crystal & space group & system & functional & volume [Å³/atom] & experiment \\
\hline
rhombohedral Hf1 La2 O6 Pb1 & R$\bar{3}$, rhombohedral & - & PBE+U & 16.7 & - \\
Pb2TiSiO6 & P4/mmm & - & SevenNet-0 (machine-learned potential) & 11.6 & - \\
trigonal Pt3 S1 Se5 & P3m1, trigonal & -1% biaxial strain in the (0001) plane & PBE+D3(BJ) & 19.2 & - \\
delafossite copper tantalum nitride & R$\bar{3}$m, rhombohedral & - & DFT-PBE & 12.6 & volume = 12.38 Å³/atom (293 K, diffraction) \\